Task: estimate the PBEsol result for orthorhombic Ag1 Au7 Ni5 Sn3 in No. 38.
Answer: unit-cell parameter a 9.030 Å, b-axis length 5.621 Å, c-axis lattice parameter 9.958 Å, calculated density 14.04 g/cm3 and mean nearest-neighbour distance 2.651 Å

Q: What does SCAN give for trigonal Mo1 N2 Ti1 in No. 156 ((10-10)-plane biaxial strain: -1.5%)?
A: The N(E) within ~0.4 eV of EF is 0.384 states/eV per atom.

Q: What does PBEsol give for cubic BiTe (bismuth monotelluride) in No. 225 (remark: without LO-TO splitting)?
A: The highest-frequency Γ mode without LO–TO splitting is 104 cm^-1.
When BiTe (P-3m1) is measured, the highest zone-centre phonon is 128 cm⁻¹ (film, Raman at room temperature).

Q: What does PBEsol give for Ruddlesden-Popper distrontium titanate (under 10 GPa) (remark: without LO-TO splitting)?
A: The highest-frequency Γ mode without LO–TO splitting is 628 cm^-1.
Measurements on Sr2TiO4 (I4/mmm) at ambient pressure find a highest zone-centre phonon of 578 cm⁻¹ (powder, Raman).

Q: What does PBE give for rhombohedral Bi2 Ca1 O6 Sn1 in No. 148?
A: The c33 is 125.9 GPa, the c44 is 39.68 GPa, the Hill-averaged Poisson ratio is 0.243, the polycrystalline P-wave velocity is 4.242 km s⁻¹, the polycrystalline shear wave velocity is 2.472 km s⁻¹ and the θD from the mean sound velocity is 326.6 K.

Task: estimate the PET-OMat-S (machine-learned potential) result for monoclinic Au3 Cu5 Sn8 in No. 6 (uniaxial strain ε = +3% along [001]).
Answer: E_strain 4.688 meV/atom and axial stress under uniaxial loading (tensile positive) 2.263 GPa

Q: What does PBE give for trigonal ordered CuIn0.5Al0.5O2 in No. 164?
A: The conduction-band effective mass is 0.52 m0.

Q: What does rSCAN give for tetragonal N2 V1 W1 in No. 123 (lattice parameters set to TiWN2 values)?
A: The magnetic moment is 0.36 μB per atom.

Task: estimate the SevenNet-0 (machine-learned potential) result for rhombohedral ordered LiTa0.5Nb0.5Se3 in No. 146.
Answer: bulk elastic modulus 13 GPa

Task: estimate the r2SCAN+D3(BJ) result for TaMo3S8 in Pmm2 (-2.4% uniaxial strain along [001]).
Answer: average volume per atom 17.9 Å³/atom

Task: estimate the PBE result for Ni3Ag3Al2 in Pmm2.
Answer: average volume per atom 14.2 Å³/atom

Task: estimate the LDA result for monoclinic ordered Sn0.5Si0.5O2 in No. 7 (remark: doubtful).
Answer: mh* (harmonic average over directions) 4.810 m0

Q: What does revPBE+D3(BJ) give for In4SeS3 in P-3m1 (P-3m1 order with 0% unlike pairs) (remark: doubtful: it includes the strain energy of another functional's geometry)?
A: The enthalpy of formation is -0.56 eV atom⁻¹.

Task: estimate the RPBE+D3 result for monoclinic ordered In0.75Ga0.25As0.25Sb0.75 in No. 8 (remark: doubtful: it includes the strain energy of another functional's geometry).
Answer: enthalpy of formation -0.17 eV atom⁻¹

Q: What does r²SCAN give for rhombohedral Nb7 Pt6 in No. 166?
A: The calculated band-gap energy is 0.00 eV.

Task: estimate the PBEsol result for orthorhombic N3 P1 W1 in No. 38 ((010)-plane biaxial strain: +1%) (remark: doubtful).
Answer: N(E) within ~0.2 eV of EF 0.121 states/eV per atom